Task: estimate the MACE-MPA-0 (machine-learned potential) result for KTlBr2 (space group P-3m1, #164).
Answer: average volume per atom 38.1 Å^3/atom

Task: estimate the MACE-MPA-0 (machine-learned potential) result for In5AlSb6 (space group Cm, #8).
Answer: ΔEf -0.12 eV/atom

Q: What does HSE06 give for a sheet of Mo3S5Se (remark: doubtful)?
A: The CBM depth below vacuum is 3.75 eV.

Q: What does PBEsol give for ordered W0.5Mo0.5O3 (space group P21, #4) (biaxial ε∥ = -3%, (001) plane)?
A: The average volume per atom is 13.5 Å^3/atom.

Task: estimate the PBE0 result for ordered Al0.5In0.5N (space group P-4m2, #115).
Answer: calculated electronic band gap 2.81 eV
Measurements on Al0.5In0.5N (alloy, wurtzite, P63mc) find an optical gap of 2.56 eV (film, sputtered on sapphire, degenerate n-type 10^20-10^21 cm-3, Burstein-Moss shifted).

Q: What does PBEsol give for CrTiNbN3 (space group P-3m1, #164)?
A: The N(E) within ~0.4 eV of EF is 0.462 states/eV per atom, the spin polarisation near the Fermi level is 1.65 % and the largest single-site spin moment (m_max) is 2.058 μB.

Task: estimate the PBE+D3(BJ) result for ε-InSe (space group P-6m2, #187) (biaxial ε∥ = +3%, (0001) plane).
Answer: lowest Γ-point phonon frequency excluding acoustic modes (imaginary reported as negative) 21.72 cm⁻¹

Q: What does LDA give for AuSn8Sb (space group C222, #21)?
A: The N(E) within ~0.2 eV of EF is 0.497 states/eV per atom.

Task: estimate the PBE result for CuWSe4 (space group P-1).
Answer: N(E) within ~0.4 eV of EF 0.489 states/eV per atom

Task: estimate the r²SCAN result for LiCoSnO4 (space group Imma, #74).
Answer: calculated gap between occupied and unoccupied bands at the sampled k-points (may overestimate the band gap, reported as 0 below 0.1 eV) 1.85 eV

Task: estimate the PBEsol result for LaSb2FeO6 (space group R3, #146) (under an applied pressure of 5 GPa).
Answer: largest single-site spin moment (m_max) 3.883 μB

Task: estimate the rSCAN result for Hf8N5 (space group P-4m2, #115) ([001] axis strained uniaxially by +2.4%).
Answer: N(E) within ~0.4 eV of EF 0.414 states/eV per atom

Q: What does rigid-ion Morse (force field) give for BaTiO3 (space group Amm2, #38) (biaxial ε∥ = +1%, (001) plane) (remark: doubtful)?
A: The average volume per atom is 13.0 Å^3/atom.
In experiments on unstrained BaTiO3 (Amm2), the volume is 12.87 Å³/atom (diffraction).

Task: estimate the PBEsol result for Na3AlCSe (space group Ima2, #46) (biaxial ε∥ = -1%, (001) plane).
Answer: effective mass of electrons 0.17 m_0

Task: estimate the PBE result for LiBiZr2Se6 (space group Pmm2, #25).
Answer: calculated electronic band gap 0.37 eV

Task: estimate the PBE+D3 result for AlOCl (space group Pmmn, #59) ([100] axis strained uniaxially by +1%).
Answer: ΔE vs. the undeformed cell 0.801 meV atom⁻¹ and longitudinal stress in uniaxial tension (+) or compression (−) 1.686 GPa

Q: What does optB88-vdW give for TaAs (space group P-6m2, #187)?
A: The Debye temperature derived from elastic moduli is 371.8 K.

Task: estimate the PBEsol result for ScB2N3 (space group C2/m, #12).
Answer: lattice parameter along the a axis 11.15 Å, lattice parameter b 2.598 Å, cell length c 7.797 Å, theoretical density 3.412 g/cc, average nearest-neighbour interatomic distance 1.565 Å and cell angle beta (conventional cell) 110.6 deg

Q: What does PBEsol0 give for Pb2ZnSSe2 (space group I-4m2, #119)?
A: The calculated lowest direct band-gap energy E_dir is 2.130 eV.

Q: What does r²SCAN give for Ba2SrTi3O9 (space group P4/mmm) (-4.5% uniaxial strain along [100], other dimensions held) (remark: doubtful)?
A: The hole effective mass mh* harmonically averaged over directions is 1.189 m_0 and the ΔE vs. the undeformed cell is 30.89 meV atom⁻¹.

Q: What does PET-OMat-S+D3(BJ) (machine-learned potential) give for Si3As3N (space group P63/m, #176) (biaxial ε∥ = +3%, (0001) plane)?
A: The ΔE vs. the undeformed cell is 10.66 meV atom⁻¹ and the ⟨σ∥⟩ (tension positive) is 3.035 GPa.

Task: estimate the PBEsol result for beta-LiAl (space group Fd-3m, #227) (remark: without LO-TO splitting).
Answer: top zone-centre optical mode 375 cm⁻¹

Task: estimate the HSE03 result for a 2D sheet of GeSSe (keeping the SnSSe lattice).
Answer: CBM depth below vacuum 5.80 eV

Task: estimate the PET-OMAD-S+D3(BJ) (machine-learned potential) result for ordered In0.5Ga0.5Se (space group P-3m1, #164).
Answer: Voigt–Reuss–Hill shear modulus 18.15 GPa, aggregate Young's modulus Y (VRH) 46.53 GPa, elastic modulus C11 76.81 GPa, elastic modulus C12 28.28 GPa, elastic modulus C13 16.09 GPa and elastic modulus C33 53.91 GPa